Crystal, Space group, Case, Theory, Result, measured
Al4SiO8, P21/c, -, r2SCAN meta-GGA, bulk modulus 261 GPa, "Al4SiO8 (mullite, Pbam): bulk modulus = 166.5 GPa (single crystal, 298 K, derived from single-crystal elastic constants, resonant ultrasound spectroscopy)"
rhombohedral C₂NaO₆Sc, #148, -, r2SCAN meta-GGA, density 2.83 g/cm³; energy above competing phases -97 meV/atom; cohesive energy 5.98 eV/atom, -
AgSi2H2Br, P21/m, -, r2SCAN meta-GGA, volume 20 Å³ per atom, -
GaAl2Te3, C2/m, -, HSE06 hybrid DFT, calculated least direct gap 2.10 eV, -
trigonal C₇Ta₈Zr₃, #164, dilute Cu solute, r2SCAN meta-GGA, heat of solution of Cu 3.04 eV; heat of solution of Cu at saturation 3.04 eV; change of volume by one atom of Cu -1.9 Å³; excess of the heat at saturation over that from the element 0.00 eV, -
tetragonal KMo₄O₆, #127, -, GGA-PBEsol, volume 12 Å³ per atom, -
tetragonal Cd₂Te₄Ti, #82, -, r2SCAN+rVV10, density 5.50 g/cm³; energy above competing phases 154 meV/atom; cohesive energy 3.01 eV/atom, -
CuMg4O5, P21/m, (010) surface, r2SCAN+U, surface energy 1.1 J/m², -
monoclinic Cd₇Cu₁₆PdS₂₄Si₈Te₈, #8, -, r2SCANh, calculated band gap 0.6 eV, -
Cu3Au-type Pt₃Sn(110) slab, -, -, r2SCAN meta-GGA, work function 4.9 eV, -
CsCl-type RuSi, -, -, HSE06 hybrid DFT, calculated band gap 0.0 eV, RuSi (P213): band gap = 0.31 eV (activated resistivity)
monoclinic CaCu₂Na₂Se₆Si₂, #5, -, HSE06 hybrid DFT, calculated least direct gap 3.01 eV; calculated band gap with spin-orbit coupling 2.91 eV, -
Pd3Pb3Bi4, P4/m, -, r2SCAN meta-GGA, density 11.24 g/cm³; energy above competing phases 15 meV/atom; cohesive energy 3.17 eV/atom; states at Fermi level 0.48 per eV per atom, -
tetragonal InTe, I4/mcm, -, the RPA on formation and cohesion (on r2SCAN's orbitals), formation energy by the RPA -0.38 eV per atom; cohesive energy by the RPA 2.73 eV per atom, "formation enthalpy = -71.2 kJ/mol, or -0.369 eV/atom (298.15 K, direct synthesis in a calorimetric bomb)"
orthorhombic BaGa₄La₃, #47, -, r2SCAN+rVV10, density 5.78 g/cm³; energy above competing phases 46 meV/atom; cohesive energy 3.99 eV/atom; states at Fermi level 0.69 per eV per atom, -
tetragonal CuNiTi, #107, -, r2SCAN meta-GGA, net magnetic moment 0.0 μB per atom, -